Computed values

Q: What does DFT-PBEsol give for CoCrGe [#194]?
A: The volume is 11.8 Å3/atom.
Experimentally, it has a volume of 12.43 Å³/atom (300 K, diffraction).

Q: What does vdW-DF2 give for IrRuTi2 [#225]?
A: The electronic density of states near the Fermi level (within about 0.4 eV) is 1.253 states/eV per atom.

Task: estimate the rVV10 result for a nanosheet of nickel dioxide (NiO2) (double layer, interlayer rotation 180°, O–O eclipsed across the interface).
Answer: E_vac − E_CBM 7.14 eV

Task: estimate the PBEsol+DMFT result for ZrNb2N [P4/nmm].
Answer: max. long-lived d moment (PM state) 0.144 μ_B, largest instantaneous d-shell magnetic moment 1.734 μ_B and QP mass enhancement 1.100

Task: estimate the B1WC result for Cd2Hg2Mg2S4SeTe [#8] (m/n superlattice, m = 1, n = 1).
Answer: computed E_gap 1.54 eV

Task: estimate the HSEsol result for AlCo2FeGaHfIr2 [#115] (m/n superlattice, m = 1, n = 1).
Answer: magnetization M 0.75 μB per atom

Q: What does DFT (r2SCAN) give for TiGeO4 [I41/amd]?
A: The volume is 10.5 Å3/atom.

Task: estimate the PET-OMAD-S (machine-learned potential) result for MoSi [#62].
Answer: volume 14.7 Å3/atom

Q: What does OFR2 give for NbCo4Cu [F-43m]?
A: The electronic density of states near the Fermi level (within about 0.4 eV) is 1.148 states/eV per atom, the spin polarization around the Fermi energy is -48.24 % and the largest local magnetic moment (spin contribution) is 1.116 μ_B.

Q: What does DFT (r2SCAN) give for As2Cs3K2Rb [#156]?
A: The volume is 43.6 Å3/atom.

Q: What does DFT (r2SCAN) give for B3C2ErGd [#38] (m/n superlattice, m = 1, n = 1)?
A: The magnetization M is 1.46 μB per atom.

Q: What does hybrid DFT (HSE06) give for BaEuGeSi3Zn4 [#38] (m/n superlattice, m = 1, n = 1)?
A: The E_form is -0.35 eV per atom.

Q: What does PET-MAD-S 1.6 (machine-learned potential) give for Y2Ag2SiGe [P-3m1] (2 + 2 superlattice)?
A: The incompressibility is 83 GPa.

Q: What does DFT-PBEsol give for Ag6InSn [Cmme] (2 + 2 superlattice)?
A: The E_form is -0.05 eV per atom.

Q: What does DFT-PBEsol give for PtSnO [Pca21]?
A: The electron effective mass m* is 0.26 mₑ.

Q: What does PET-OMat-S (machine-learned potential) give for FeRuV2 [#47] (m/n superlattice, m = 3, n = 3)?
A: The isotropic shear modulus μ (Hill approximation) is 63.42 GPa, the VRH Young's modulus is 173.4 GPa, the Poisson's ratio (Hill) is 0.367, the polycrystalline longitudinal sound velocity is 6.009 km s⁻¹, the transverse elastic wave velocity in the polycrystal is 2.751 km s⁻¹ and the Debye characteristic temperature from elastic data is 394.4 K.